DFT results

lithium copper indium selenide LiCuIn2Se4 (space group I-4, #82), (001)-plane biaxial strain: -1.5% / GGA-PBEsol / calculated band gap: 0.42 eV [experiment: unstrained LiCuIn2Se4 (alloy, I-42d): band gap 1.5 eV]
SrAu2 (space group P6/mmm), -0.5% biaxial strain in the (0001) plane / PBE+D3(BJ) (remark: without LO-TO splitting) / highest phonon wavenumber at q = 0 (without LO–TO splitting): 132 cm⁻¹
PdCoSi2 (space group Pmn21) / MACE-MPA-0 (machine-learned potential) / formation enthalpy: -0.50 eV per atom
copper oxide Cu2O (space group Pn-3m, #224) / DFT-LDA / lowest zone-centre optic mode frequency (negative when imaginary): 62.87 cm⁻¹
FNZr (space group F-43m, #216), -0.5% uniaxial deformation along [001] / GW (G0W0 from PBE) / calculated band gap: 4.41 eV
barium tin nitride BaSnN3 (space group Pm-3m, #221) / GGA-PBE / theoretical density: 6.250 g cm⁻³ / average nearest-neighbor distance ⟨d_NN⟩: 2.325 Å / a: 4.294 Å / mean bond length between the N site and its 2 nearest neighbours: 2.147 Å
ordered In0.5Al0.5Sb (space group R3m, #160) / HSE06@PBE / calculated lowest direct bandgap: 0.774 eV
GeIrNiSi (space group Pmc21, #26), +2.4% uniaxial deformation along [001] / r2SCAN meta-GGA / a: 3.331 Å / length of lattice vector b: 6.002 Å / c lattice constant: 5.539 Å / theoretical density: 10.55 g cm⁻³ / average nearest-neighbor distance ⟨d_NN⟩: 2.373 Å / shortest center-to-vertex distance in the Ge coordination polyhedron: 2.348 Å
In2Ga3AlN6 (space group Pm), -0.75% biaxial strain in the (001) plane / GGA-PBE / atomic volume: 12.8 Å³ per atom
CsNiGaF6 (space group Imma) / PBE+U / max. atomic spin moment m_s: 1.840 Bohr magnetons
cesium zinc bromide Cs2ZnBr4 (space group Pnma, #62) / r2SCAN meta-GGA / d_max from Zn to its first coordination shell: 2.416 Å
Li2VNbO6 (space group Amm2) / SevenNet-0 (machine-learned potential) / G_H: 17.05 GPa / Hill-averaged Young's modulus: 46.80 GPa / Poisson's ratio (Voigt–Reuss–Hill average): 0.373 / longitudinal acoustic velocity (polycrystalline average): 5.244 km s⁻¹ / transverse wave speed c_T in a polycrystalline solid: 2.363 km s⁻¹ / Debye temperature from elastic constants: 330.8 K
GeSi5W3 (space group Fmm2, #42), -1% uniaxial deformation along [001] / MACE-MPA-0 (machine-learned potential) / atomic volume: 13.7 Å³ per atom
GeSc4Te7 (space group P-3m1, #164), (0001)-plane biaxial strain: -0.8% / rev-vdW-DF2 / directionally averaged hole effective mass (harmonic mean): 0.356 m₀ / E_strained − E_unstrained: 1.077 meV per atom / mean in-plane stress (negative in compression): -0.690 GPa
yttrium selenide Y4Se3 (space group R-3m, #166) / PET-OMat-S (machine-learned potential) (remark: without LO-TO splitting) / highest phonon wavenumber at q = 0 (without LO–TO splitting): 209 cm⁻¹
As5In6P (space group Cm, #8), (100)-plane biaxial strain: -1.5% / GGA-PBEsol / E_strained − E_unstrained: 2.971 meV per atom / mean in-plane stress (negative in compression): -1.179 GPa
cadmium cobalt tungsten oxide Cd2CoWO6 (space group P21/c, #14) / r2SCAN meta-GGA / calculated lowest unoccupied minus highest occupied band energy on the Brillouin-zone sampling grid (can exceed the band gap, 0 if smaller than 0.1 eV): 0.95 eV
CdSnSSe (space group P4/mmm) / DFT-LDA / atomic volume: 22.5 Å³ per atom
B2 AuZn (space group Pm-3m), at 10 GPa / DFT-LDA / density of states within about 0.2 eV of the Fermi energy: 0.220 states/eV per atom / average band velocity magnitude at E_F: 15.49 10⁵ m/s
TiS (space group P4/nmm) / GGA-PBE / bulk resistivity × MFP, basal plane: 7.061 10⁻¹⁶ Ω m² / bulk resistivity × MFP, c direction: 92.58 10⁻¹⁶ Ω m²
strontium hafnium niobium oxide Sr2HfNbO6 (space group P4/mmm, #123) / SevenNet-0 (machine-learned potential) / bulk elastic modulus: 161 GPa
lanthanum iron silicide LaFe2Si2 (space group I4/mmm, #139), cell parameters taken from LaRu2Si2 / GGA-PBE / density of states within about 0.2 eV of the Fermi energy: 0.649 states/eV per atom / Drude plasma energy ħω_p averaged over directions: 2.971 eV / ab-plane unscreened plasma frequency: 2.455 eV / intraband plasma energy for polarisation parallel to the c axis: 3.797 eV / direction-averaged ρλ: 18.61 10⁻¹⁶ Ω m² / bulk resistivity × MFP, basal plane: 26.99 10⁻¹⁶ Ω m²
In2NiO4 spinel / DFT-LDA / net magnetic moment μ: 0.29 Bohr magnetons per atom
CdZnO2 (space group P3m1), +1.5% uniaxial strain along [0001], other dimensions held / GGA-PBEsol / calculated band gap: 0.00 eV